Formula & Symmetry & Case & Method & Result & experiment \\
\hline
LiMn$_{3}$Se$_{4}$ & I$\bar{4}$2m & - & r²SCAN & crystal density 4.19 g cm⁻³; E$_{compound}$ − E$_{competing}$ phases 53 meV/atom; cohesion energy 3.60 eV per atom; density of states at the Fermi level 0.26 per eV per atom & - \\
Cs$_{3}$AuSn$_{2}$O$_{3}$ & P$\bar{3}$m1 & - & vdW-DF3-opt2 & net magnetic moment μ 0.00 μB/atom & - \\
RhAl2 & Pnma & - & r²SCAN & crystal density 5.98 g cm⁻³; E$_{compound}$ − E$_{competing}$ phases 49 meV/atom; cohesion energy 5.04 eV per atom; density of states at the Fermi level 0.27 per eV per atom & - \\
KCdP & P$\bar{6}$m2 & element: K & PBEsol, harmonic & one-dimensional root mean square displacement of potassium atoms at 298 K (PBEsol) 0.155 Å & - \\
Bi$_{3}$Te$_{3}$BrCl$_{2}$ & P31m & - & r2SCAN+D3 & cell volume per atom 34.0 Å³/atom & - \\
cubic perovskite RbMgF3 & Pm-3m & - & r²SCAN & E$_{form}$ -3.54 eV per atom & - \\
CsHgGaF$_{6}$ & Pmmm & - & r2SCAN+rVV10 & E$_{form}$ -2.52 eV per atom & - \\
LiZrPdAl & F-43m & - & r2SCAN+rVV10 & E$_{form}$ -0.66 eV per atom & - \\
TiVC$_{2}$ & I4$_{1}$/amd & compare: mixture & LDA & volume in the local-density approximation 9.06 Å³/atom; LDA formation energy -0.741 eV per atom & - \\
VO(OH) & Pmn21 & - & HSE06 & HSE06 band gap 1.84 eV & - \\
La$_{9}$Mn$_{2}$I$_{8}$ & P$\bar{3}$m1 & - & r²SCAN & crystal density 6.35 g cm⁻³; E$_{compound}$ − E$_{competing}$ phases 7 meV/atom; cohesion energy 3.79 eV per atom; density of states at the Fermi level 0.28 per eV per atom & - \\
LiTlSn & F$\bar{4}$3m & - & r²SCAN & E$_{form}$ -0.14 eV per atom & - \\
HoAu$_{3}$ & I4/mmm & spin-unpolarized & r²SCAN & cell volume per atom 19.6 Å³/atom & HoAu3 (Pmmn): volume 19.13 Å³/atom (diffraction) \\
alpha-TeO$_{2}$ & P4$_{1}$2$_{1}$2 & - & DD-r2SCANH with spin-orbit coupling & lowest direct band-to-band transition energy minus band gap in DD-r2SCANH 0.06 eV & - \\
Ba$_{2}$B$_{6}$O$_{11}$ & Fdd2 & - & DD-r2SCANH with spin-orbit coupling & lowest direct band-to-band transition energy minus band gap in DD-r2SCANH 0.00 eV & - \\
U$_{3}$Ni$_{4}$Ge$_{4}$ & Immm & - & r²SCAN & cell volume per atom 17.5 Å³/atom & - \\
ReRu$_{2}$Rh$_{2}$Ir$_{3}$ & Cmmm & - & PBE & cell volume per atom 14.2 Å³/atom & - \\
Ba$_{2}$Ag(PO$_{4}$)$_{2}$ & C2/m & - & r²SCAN & E$_{form}$ -2.59 eV per atom & - \\
LuReMn & Imma & - & r²SCAN & crystal density 13.28 g cm⁻³; E$_{compound}$ − E$_{competing}$ phases 45 meV/atom; cohesion energy 5.24 eV per atom; density of states at the Fermi level 0.68 per eV per atom & - \\
BaThBr$_{6}$ & Pmma & - & r2SCAN+rVV10 & crystal density 5.67 g cm⁻³; E$_{compound}$ − E$_{competing}$ phases 45 meV/atom; cohesion energy 4.33 eV per atom & - \\
LaBTe$_{3}$ & R32 & - & rev-vdW-DF2 & E$_{form}$ -0.38 eV per atom & - \\
PbTaSe$_{2}$ & P$\bar{6}$m2 & - & r²SCAN & crystal density 9.25 g cm⁻³; E$_{compound}$ − E$_{competing}$ phases -19 meV/atom; cohesion energy 4.72 eV per atom; density of states at the Fermi level 0.44 per eV per atom & - \\
PbReO$_{3}$ & R$\bar{3}$c & - & r²SCAN & cell volume per atom 12.7 Å³/atom & - \\
Cu$_{6}$Zn$_{3}$As$_{4}$S$_{12}$ & R3 & - & r²SCAN & O$_{2}$ mass uptake (step 1) 0.6 % & - \\
cubic K$_{2}$SiF$_{6}$ & Fm$\bar{3}$m & - & r²SCAN & elastic shear modulus 12 GPa; Young's modulus of elasticity 31 GPa & - \\
BaHPO$_{4}$·H$_{2}$O & P2$_{1}$ & - & an optimally tuned hybrid with spin-orbit coupling & computed band gap E$_{g}$ 8.69 eV & - \\
AcFeO$_{2}$ & R$\bar{3}$m & - & r2SCAN+U & E$_{form}$ -2.37 eV per atom & - \\
Ca$_{2}$YAs$_{2}$ & P$\bar{3}$m1 & - & PBE & crystal density 3.36 g cm⁻³; E$_{compound}$ − E$_{competing}$ phases 96 meV/atom; cohesion energy 3.91 eV per atom; density of states at the Fermi level 0.41 per eV per atom & - \\
Na2SrP4O12 & P4/nbm & - & r²SCAN & ion-clamped dielectric constant (r²SCAN) 2.46 & - \\
Y$_{5}$Pt$_{2}$Bi & I4/mcm & - & r²SCAN & E$_{form}$ -1.03 eV per atom & - \\
AgCr$_{2}$O$_{4}$(SO$_{4}$)$_{2}$ & P$\bar{1}$ & - & r²SCAN & net magnetic moment μ 0.06 μB/atom & - \\
CrBe$_{4}$Al & R3m & - & PBEsol & largest atomic magnetic moment 1.40 Bohr magnetons; saturation magnetization 0.00 T; modulus of the electron spin polarization P(E$_{F}$) 0.0 %; energy change from FM to the most stable non-FM ordering -15 meV per magnetic atom & - \\